* magnesium cadmium tin oxide MgCdSn2O6 (R3): MACE-MPA-0 (machine-learned potential) cell volume per atom 12.5 A^3/atom
* ordered Ga0.5Al0.5N (P3m1): DFT-PBEsol density 4.742 g/cm3, mean nearest-neighbor separation 1.909 Å
* antifluorite potassium hexabromoplatinate(IV): DFT-PBEsol cell volume per atom 29.5 A^3/atom [lab value: volume = 30.80 Å³/atom (diffraction)]
* Zr2Rh4AlPb (R-3m): rVV10 E_f -0.71 eV/atom
* Co2FeAl intermetallic (Cmmm), Cmmm ordered phase, 67% dissimilar pairs: MS2 density of states N(E) averaged over approximately EF ± 0.4 eV 0.261 states/eV per atom, spin polarisation of the electronic states near the Fermi level 59.67 %, max. atomic spin moment ms 2.791 μB [lab value: CoFe0.5Al0.5 (Pm-3m): ordered moment = 2.68 μB (film, 10 nm, for Fe, 300 K, XMCD sum rules)]
* ordered RuGe0.5Si0.5 (P4/mmm): DFT-r2SCAN density of states N(E) averaged over approximately EF ± 0.2 eV 0.152 states/eV per atom
* titanium dioxide (TiO2) (P3221), ε_biax = +0.8% in the (0001) plane: rev-vdW-DF2 lowest zone-center optical phonon frequency (negative if imaginary) 103.7 1/cm
* BiSbTe3, isolated sheet: DFT-HSE06 theoretical Eg^dir 1.431 eV
* TiPI (P3m1), under 1 GPa pressure: r²SCAN+rVV10 unit-cell parameter a 3.679 Å, lattice parameter c 6.108 Å, density 4.770 g/cm3, mean nearest-neighbor separation 2.564 Å
* ordered Ge0.5Si2.5N4 (Pm), (010)-plane biaxial strain: -3%, cell clamped out of plane: DFT-r2SCAN mean nearest-neighbor separation 1.701 Å, shortest bond length from Si to its first coordination sphere 1.679 Å, longest Si bond length in the first coordination shell 1.728 Å
* EuPdCdCu intermetallic (F-43m): MACE-MPA-0 (machine-learned potential) E_f -0.28 eV/atom
* LaVO2S (P4/mmm): DFT-PBE (remark: not the ground state) cell volume per atom 14.8 A^3/atom